crystal, symmetry, system, theory, remark, result, measured
3C-GaP, -, -, revPBE, "of the electrons alone, at long wavelengths", refractive index 3.25; Δn 0.000, refractive index 3.45 (300 K)
rock salt NaI, -, -, DFT (PBEsol), -, theoretical energy gap 3.6 eV, band gap 5.9 eV
orthorhombic Ir2S3, Pbcn, -, "PET-MAD (a learned potential that was trained on r2SCAN), at its own relaxed structure and not DFT's", -, mean atomic volume 16 Å^3/atom, -
hexagonal Zr5Pb3, P63/mcm, -, HSE06 hybrid DFT, -, a-axis length 8.570 angstrom; cell parameter along the c axis 5.849 angstrom, "a = 8.529, c = 5.852 Å (diffraction)"
A15 Mo3Al, -, -, revPBE, -, formation energy per atom -0.2 eV per atom, -
Ta2NiS5, Cmcm, on the HSE06 structure, PBEsol with ACBN0's U's, -, theoretical energy gap 0.1 eV, "band gap 0.3 eV (single crystal, 15 K, electronic Raman scattering)"
tetragonal Pb2MnO4, P-421c, -, PBE0, -, spin moment per Mn atom 2.59 μB, -
α-Na2IrO3, -, -, DFT (PBE), in its own antiferromagnetic order, magnetization M 0.0 μB per atom, -
trigonal LiCaAlF6, P-31c, -, HSE06+D3, -, isotropic shear modulus 40.0 GPa; aggregate Young's modulus 102 GPa; isotropic transverse contraction ratio 0.276; elastic stiffness c11 127 GPa; elastic stiffness c12 47.0 GPa; elastic stiffness c13 54.9 GPa, Young's modulus 96 GPa
BaCuTeF, P4/nmm, -, HSEsol, -, theoretical energy gap 1.9 eV, "band gap 2.3 eV (P4/nmm, 298 K, bulk)"
A15 Nb3Pb, -, r²SCAN-relaxed geometry, RPA, -, cohesive energy 5.97 eV per atom, -
A15 Nb3Ir, -, -, PBE0, -, magnetization M 0.0 μB per atom, -
monoclinic ZrCl4, P2/c, -, SCAN, -, formation energy per atom -2.1 eV per atom, formation enthalpy -982 kJ/mol (298 K)
α-P4S3, Pnma, -, r2SCAN meta-GGA, -, theoretical direct gap Eg^dir 2.91 eV, -
tetragonal La10OSe14, I41/acd, -, HSE06 hybrid DFT, -, mean atomic volume 27 Å^3/atom, "volume 26.52 Å³/atom (153 K, diffraction)"
monoclinic WCl4, C2/m, -, optB86b-vdW, -, spin moment per W atom 0.00 μB, -
kosmochlor (NaCrSi2O6), -, -, "r2SCAN+U, Reuss's bound at 300 K", -, B0 128 GPa, "bulk modulus 134 GPa (with a fitted pressure derivative of 2.0, by high-pressure x-ray diffraction, on a single crystal)"
chalcopyrite CuAlSe2, -, r²SCAN-relaxed geometry, r2SCAN0, -, theoretical direct gap Eg^dir 3.26 eV, "band gap 2.67 eV (chalcopyrite, 298 K)"
wolframite InNbO4, -, -, AM05, -, theoretical direct gap Eg^dir 3.40 eV, -
orthorhombic CeNiC2, Amm2, -, BEEF-vdW, -, mean atomic volume 14 Å^3/atom, -
CdCl2-type FeCl2, -, -, r2SCAN meta-GGA, -, cohesive energy 3.52 eV per atom, cohesive energy 3.47 eV per atom (heats of formation)
Mg3Sb2, P-3m1, on the r2SCAN+rVV10 structure, G0W0 from r2SCAN, -, theoretical energy gap 1.0 eV, "band gap 0.82 eV (α, 298 K)"
tetragonal Bi2O2Se, I4/mmm, -, optB88-vdW, -, mean atomic volume 19 Å^3/atom, volume 18.49 Å³/atom (diffraction)
Ba4Au3Ge20, Pm-3n, -, HSEsol, -, mean atomic volume 23 Å^3/atom, volume 23.32 Å³/atom (diffraction)
monoclinic Mg7Si4O14(OH)2, C2, -, HSE06 hybrid DFT, -, theoretical direct gap Eg^dir 6.43 eV, -
tetragonal TlInTe2, -, r2SCAN+rVV10 optimized structure, "G0W0 from r2SCAN, plus r2SCAN's shift by spin-orbit coupling", -, theoretical direct gap Eg^dir 1.20 eV, -
monoclinic AgAuTe4, P2/c, -, revTPSS, -, a-axis length 8.869 angstrom; cell length b 4.455 angstrom; cell parameter along the c axis 10.149 angstrom; lattice parameter β 124.01 degrees, "b = 4.478 Å (X-ray structure refinement, on the paper's own axes)"
trigonal EuZn2P2, P-3m1, -, PBE+D3, -, speed of sound for longitudinal waves 4.71 km s⁻¹; shear-wave speed 2.72 km s⁻¹; Debye temperature θD 336 K, -
orthorhombic KFeO2, Pbca, -, DFT-LDA, -, spin moment per Fe atom 2.90 μB, ordered moment 3.91 μB (for Fe)
monoclinic CaTe2O5, P21/c, -, B3LYP, -, formation energy per atom -1.7 eV per atom, -
orthorhombic CsTbCdSe3, Cmcm, -, r2SCAN+D3, 4f levels left out, theoretical energy gap 2.7 eV, "band gap 2.6 eV (single crystal, (001) face)"
Na2CdGe2Se6, Cc, -, optB88-vdW, -, a-axis length 7.590 angstrom; cell length b 13.345 angstrom; cell parameter along the c axis 12.251 angstrom; lattice parameter β 98.25 degrees, -